According to PET-OMAD-S (machine-learned potential), VTa4 (space group R-3m) has an atomic volume of 17 Å3/atom.

At the r²SCAN level, Sr4Sb2O (space group #107) (+2.4% biaxial strain in the (001) plane) shows an atomic volume of 32 Å3/atom.

According to PET-OMAD-S (machine-learned potential), TaNb2Pd6Al3 (space group #65) has an atomic volume of 15 Å3/atom.

According to optB88-vdW, Ti2AlSb3 (space group #115) has an atomic volume of 21 Å3/atom.

At the MACE-MPA-0+D3(BJ) (machine-learned potential) level, La2ScSbTe6 (space group #8) shows an atomic volume of 35 Å3/atom.

According to r²SCAN, Li3SbTe4 (space group #121) has an atomic volume of 32 Å3/atom.

At the PBE0+SOC level, stannite-type Cu2HgSiTe4 (-0.8% uniaxial strain along [100]) shows an atomic volume of 28 Å3/atom.

According to GGA-PBEsol, Mo3Ni2 (space group #12) has an atomic volume of 13 Å3/atom.

At the r²SCAN level, CoNi2 (space group #139) (+0.5% biaxial strain in the (001) plane) shows an atomic volume of 11 Å3/atom.

At the r²SCAN level, Nb3Au (space group #223) (+1% biaxial strain in the (110) plane) shows an atomic volume of 18 Å3/atom. In experiments on unstrained Nb3Au (Pm-3n), the volume is 17.56 Å³/atom (diffraction).

According to GGA-PBEsol, SrAlGaB2O7 (space group #146) has an atomic volume of 14 Å3/atom.

At the r2SCAN+D3(BJ) level, LuHBr (space group #166) shows an atomic volume of 19 Å3/atom.

At the HSE level, Hf5Cd (space group #123) (+1% uniaxial strain along [100]) shows an atomic volume of 23 Å3/atom.

At the rigid-ion Morse (force field) level, calcium scandate (space group #11) shows an atomic volume of 13 Å3/atom. Measurements on CaSc2O4 (Pnma) find a volume of 11.80 Å³/atom (diffraction).

According to DFT-LDA, galena (lead sulfide) (space group #225) (+1.5% uniaxial strain along [110]) has an atomic volume of 25 Å3/atom. In experiments on unstrained PbS (Fm-3m), the volume is 25.98 Å³/atom (200 K, diffraction).

At the GGA-PBEsol level, Ir3PtSn8 (space group #221) shows an atomic volume of 21 Å3/atom.